Calculated properties

ZrGeTe4 (Cmc21) by PBE -> formation energy from the elements -0.52 eV atom⁻¹
Y3Al5O12 garnet by HSE06+D3 -> V/N 10.6 Å^3/atom; vs lab value: volume = 10.80 Å³/atom (293 K, diffraction)
Cu2ZnSnSe4 (I-42m) by PBE0 -> calculated Eg 1.32 eV; vs lab value: Cu2ZnSnSe4 (tetragonal (kesterite or stannite), I-4): band gap = 0.93 eV (300 K, spectroscopic ellipsometry)
filled skutterudite PrRu4P12 by AM05 -> lattice constant a 8.009 Å; vs lab value: a = 8.049 Å (skutterudite)
black orthorhombic caesium lead iodide by PBEsol -> V/N 46.4 Å^3/atom; vs lab value: volume = 47.46 Å³/atom (295 K, diffraction)
Pt5Se4 (P2_1/c, no. 14) by BLYP -> V/N 20.5 Å^3/atom; vs lab value: volume = 18.35 Å³/atom (diffraction)
CsDyCdSe3 (Cmcm, no. 63) by revPBE -> formation energy from the elements -1.34 eV atom⁻¹
Mo2BC (Cmcm) by revPBE+D3 -> bulk elastic modulus 344 GPa
wakefieldite (yttrium orthovanadate) by RPBE (remark: the highest polar mode's) -> zone-center TO phonon frequency 769 cm⁻¹
CsYTe3O8 (R-3, no. 148), geometry optimized with r2SCAN by CAM-B3LYP -> calculated Eg 7.69 eV
Ti2GeC MAX phase (P63/mmc) by optB88-vdW -> G_iso 105 GPa, Young's modulus of a randomly oriented polycrystal 258 GPa, isotropic transverse contraction ratio 0.226, single-crystal elastic constant C11 285 GPa, single-crystal elastic constant C12 80.5 GPa, single-crystal elastic constant C13 97.4 GPa
MnSiO3 (P21/c) by LAK (remark: in its own antiferromagnetic order) -> magnetic moment 0.00 μB/atom
half-Heusler zirconium nickel tin by r2SCAN -> single-crystal elastic constant C33 257 GPa, single-crystal elastic constant C44 73.4 GPa, single-crystal elastic constant C66 73.4 GPa
mullite-type Bi2Ga4O9 by vdW-DF3-opt2 -> V/N 13.2 Å^3/atom; vs lab value: volume = 12.95 Å³/atom (300 K, diffraction)
YNi2B2C (yttrium nickel borocarbide) (I4/mmm, no. 139) by revPBE+D3 -> single-crystal elastic constant C33 287 GPa, single-crystal elastic constant C44 64.4 GPa, single-crystal elastic constant C66 146 GPa; vs lab value: C33 = 261 GPa (single crystal, 300 K, resonant ultrasound spectroscopy), C44 = 64.4 GPa (single crystal, 300 K, resonant ultrasound spectroscopy), C66 = 142 GPa (300 K, ultrasound)
tetragonal AGS by rVV10 -> longitudinal sound velocity 4.40 km/s, transverse speed of sound 2.01 km/s, Debye temperature TD 238 K; vs lab value: Debye temperature = 255 K (T -> 0 K)
Ni3Si (trinickel silicide) (Pm-3m, no. 221) by r2SCAN+D4 -> bulk elastic modulus 248 GPa
crednerite CuMnO2 by revPBE+D3 -> V/N 11.4 Å^3/atom; vs lab value: volume = 11.38 Å³/atom (diffraction)
cubic Laves phase GdPt2 by rVV10 -> formation energy from the elements -1.08 eV atom⁻¹; vs lab value: formation enthalpy = -299.9 kJ/mol (powder, direct synthesis calorimetry)
NaInSe2 (R-3m, no. 166) by AM05 -> calculated Eg 1.07 eV
TbN (terbium mononitride) (Fm-3m, no. 225) by RPBE -> single-crystal elastic constant C33 297 GPa, single-crystal elastic constant C44 116 GPa, single-crystal elastic constant C66 116 GPa
alpha-potassium hydrogen fluoride by vdW-DF3-opt2 -> lattice constant a 5.626 Å, c lattice constant 6.707 Å; vs lab value: a = 5.67, c = 6.81 Å (tetragonal)
UO2 (Fm-3m) by PBE -> bulk elastic modulus 200 GPa; vs lab value: bulk modulus = 204 GPa (fluorite, ceramic, 300 K, corrected to full density, sound speeds)
Ta5Ge3 (I4/mcm) by vdW-DF3-opt2 -> V/N 16.5 Å^3/atom
Nb5Ga3 (I4/mcm, no. 140) by r2SCANh -> V/N 16.8 Å^3/atom; vs lab value: volume = 16.78 Å³/atom (diffraction)
TlPbI3 (thallium lead iodide) (Cmcm, no. 63), r2SCAN+rVV10 optimized structure by PBE0 -> calculated Eg 3.39 eV; vs lab value: band gap = 2.3 eV
cubic barium fluoride by revPBE+D3 -> V/N 20.4 Å^3/atom; vs lab value: volume = 19.86 Å³/atom (diffraction)
zircon-type lutetium orthovanadate (I4_1/amd, no. 141) by r2SCANh -> calculated Eg 4.25 eV; vs lab value: band gap = 3.8 eV (single crystal)
zinc blende cuprous bromide by r2SCAN+D3 -> bulk elastic modulus 53 GPa; vs lab value: bulk modulus = 38.7 GPa
rock salt sodium bromide (Fm-3m, no. 225) by vdW-DF-cx -> lattice constant a 5.983 Å; vs lab value: a = 5.973 Å (299 K, X-ray diffraction)
NdScO3 (neodymium scandate) (Pnma, no. 62) by PBE -> V/N 13.2 Å^3/atom; vs lab value: volume = 12.91 Å³/atom (diffraction)
alpha-beryllium sulphate by SCAN -> V/N 11.4 Å^3/atom; vs lab value: volume = 11.59 Å³/atom (diffraction)